Mo4C3 in R-3m, rhombohedral; r2SCAN+SOC; theoretical band gap: 0.0 eV
YAgGe in P6_3/mmc, hexagonal; PBEsol; energy of formation: -0.7 eV/atom
ScInSe2 in R3m, rhombohedral; PET-OMat-S (machine-learned potential); energy of formation: -1.2 eV/atom
marcasite OsN2; LAK; theoretical band gap: 0.0 eV
Bi2TaNbO8 in P2, monoclinic, 1/1 superlattice; MACE-MPA-0 (machine-learned potential); energy of formation: -2.3 eV/atom
LaBrClI in Pm, monoclinic, 1/1 superlattice; revTPSS; hole mass (harmonic mean over directions): 1.198 m_e
InBiTeSe in R3m, rhombohedral, 1/1 superlattice; PBEsol; theoretical band gap: 0.0 eV
1T-LiTiS2; HSE06; volume: 16 Å³/atom; vs expt.: volume 16.03 Å³/atom (diffraction)
Cu10AlIn in P-62m, hexagonal, 1/1 superlattice; r2SCAN; theoretical band gap: 0.0 eV
TiNbC in P-3m1, 4 + 4 superlattice; HSE06; volume: 14 Å³/atom
TiRh4ZnCdAl in P4/mmm, tetragonal, 3/3 superlattice; PET-MAD-S 1.6 (machine-learned potential); volume: 14 Å³/atom
ZrGaSn2 in I4/mmm, tetragonal; PBEsol; density of states within about 0.4 eV of the Fermi level: 0.631 states/eV per atom
full-Heusler MnCo2Al; WC; density of states within about 0.4 eV of the Fermi level: 0.705 states/eV per atom; spin polarisation near the Fermi level: 68.61 %; largest spin moment on one atom: 2.524 μB; magnetocrystalline anisotropy (positive for an easy axis): 0.000 meV/atom; magnetocrystalline anisotropy per volume (positive for an easy axis): 0.000 MJ/m³; orbital moment of the most magnetic element: 0.025 μB
WS2 in R-3m, rhombohedral; r2SCAN+D3(BJ); density of states within about 0.4 eV of the Fermi level: 0.387 states/eV per atom
ZrNbC in P-3m1, trigonal, 2/2 superlattice; PBEsol+SOC; density of states within about 0.4 eV of the Fermi level: 0.779 states/eV per atom
PdAuIn3 in P2/c, monoclinic, 2/2 superlattice; PBEsol; energy of formation: -0.3 eV/atom
CoPb2 in I4/mcm, tetragonal; HSE06; density of states within about 0.4 eV of the Fermi level: 0.484 states/eV per atom
MgSnO3 in Cmcm; TPSS; mean electron mass: 0.25 m_e
HfTiGe in P4/mbm, tetragonal, 1/1 superlattice; LDA; energy of formation: -0.6 eV/atom
ZnSnTe2 in R-3m, rhombohedral, 1/1 superlattice; SG4; energy of formation: -0.2 eV/atom
Hf2IrPdSi2 in Pmc2_1, orthorhombic, 1/1 superlattice; PBEsol; density of states within about 0.4 eV of the Fermi level: 0.507 states/eV per atom
PbSnSe2, free-standing 2D crystal, bilayer, one layer rotated by 180°, Pb over deeper-lying Se; r2SCAN+rVV10; density of states within about 0.2 eV of the Fermi level: 0.276 states/eV per atom; binding energy of the two layers: 0.517 J/m²
Au4CuIn in Cmmm, orthorhombic; r2SCAN; density: 15.49 g/cm³; mean distance to the nearest neighbour: 2.786 Å; lattice constant a: 4.800 Å; lattice constant b: 9.109 Å; lattice constant c: 4.738 Å; mean distance from Cu to its 10 nearest neighbours: 2.853 Å
TaMnO2F4 in P4/mmm, tetragonal, 2/2 superlattice; PBEsol (remark: not the ground state); energy of formation: -2.5 eV/atom